Computed values

zincblende mercuric telluride by PW91 -> cell volume per atom 37 Å³ per atom; vs lab value: volume = 33.70 Å³/atom (diffraction)
GeBi4Te7 in P-3m1 by GFN1-xTB (tight binding) -> cell volume per atom 29 Å³ per atom